First-principles data

| crystal | symmetry | case | functional | remark | atomic volume [Å³/atom] | experimental value |
|---|---|---|---|---|---|---|
| RhCu₂Al₆ | C2/m | +2% strain applied along the [100] axis | PET-OMat-S (machine-learned potential) | - | 16.7 | - |
| ordered MgS₀.₅Se₀.₅ | P4̄m2 | biaxially strained by +1.2% in the (001) plane | DFT (PBE) | - | 25.1 | - |
| NbAl₂ | Fm3̄m | - | r2SCAN meta-GGA | - | 20.2 | - |
| ordered Sc₀.₅Al₀.₅N | P4/mmm | biaxially strained by -2.4% in the (100) plane | revPBE | - | 9.9 | - |
| Mo₃ReS₈ | Imm2 | biaxially strained by +1% in the (010) plane | GFN1-xTB (tight binding) | doubtful: it relaxed to a cell whose proportions differ from the given one's by over 8% | 18.0 | - |
| CoCuSi₄ | R3̄m | biaxially strained by +3% in the (0001) plane | DFT (PBEsol) | - | 13.9 | - |
| BiSbSeTe₂ | C2/m | - | rev-vdW-DF2 | - | 31.8 | - |
| chalcopyrite zinc tin arsenide | - | - | r2SCAN meta-GGA | - | 25.3 | volume 25.04 Å³/atom (diffraction) |
| Co₂Fe₃ | R3̄m | - | MACE-MPA-0 (machine-learned potential) | - | 11.7 | - |
| BeLa₂Sb₂Te | P6̄m2 | P = 6 GPa | r2SCAN meta-GGA | - | 34.2 | - |
| ordered Ti₀.₇₅Zr₀.₂₅Si | Pmmm | biaxially strained by -0.8% in the (010) plane | DFT (PBEsol) | - | 14.9 | - |
| TiTaRu2 | P4/mmm | +2% biaxial strain in the (110) plane | PET-MAD-S 1.6 (machine-learned potential) | - | 15.6 | - |
| Sr₂HfRuO₆ | I4/m | biaxially strained by -2% in the (100) plane | SevenNet-0 (machine-learned potential) | - | 13.0 | - |
| MgBi₂TiO₆ | R3̄ | biaxially strained by +0.5% in the (0001) plane | SevenNet-0 (machine-learned potential) | - | 12.9 | - |
| HfCo₂Cu | P3m1 | - | DFT (PBEsol) | - | 13.4 | - |
| CoWP | Pnma | biaxially strained by +3% in the (001) plane | WC | - | 12.4 | - |
| WCo₂Ni₂Si₇ | R3m | biaxially strained by +0.5% in the (0001) plane | DFT (PBEsol) | - | 13.2 | - |
| Sr₂ZrRuO₆ | I4/m | - | DFT (PBE) | - | 13.3 | - |
| Ca₂ZrSnO₆ | P4/mmm | P = 5 GPa | rigid-ion Morse (force field) | - | 13.2 | - |
| PdAuAgBi | R3̄m | - | r2SCAN meta-GGA | - | 19.3 | - |
| SrHfP₂ | R3̄m | P = 1.5 GPa | DFT-LDA | - | 21.0 | - |
| Al7As6Sb | R3m | - | DFT (PBEsol) | - | 23.7 | - |
| hexagonal Gd2O2S | P-3m1 | - | MACE-MPA-0 (machine-learned potential) | - | 17.3 | volume 17.12 Å³/atom (diffraction) |
| BaPbTi2O6 | Pmm2 | -0.8% biaxial strain in the (010) plane | DFT (PBE) | doubtful: it relaxed to a cell whose proportions differ from the given one's by over 8% | 13.8 | - |
| NaGaTe2 | I4/mcm | - | PET-OMat-S (machine-learned potential) | - | 29.6 | - |
| ordered Mg₀.₅Zn₀.₅O | P3m1 | biaxially strained by +1% in the (0001) plane | LDA+U | - | 11.5 | - |
| ordered Si₀.₁₂₅Ge₀.₈₇₅ | P4̄3m | - | DFT (PBEsol) | - | 22.6 | - |
| WMo | Imma | +2.4% uniaxial strain along [010] | EAM (force field) | - | 16.0 | - |
| TiMoSi | P-62m | - | DFT (PBEsol) | - | 14.7 | - |
| TiMoN₂ | P3m1 | - | DFT (PBE) | - | 12.0 | - |
| rhombohedral antimony | R3̄m | - | r2SCAN meta-GGA | - | 31.5 | volume 30.14 Å³/atom (diffraction) |
| pyrochlore cadmium osmate | - | -2% strain applied along the [111] axis | r2SCAN meta-GGA | - | 12.0 | - |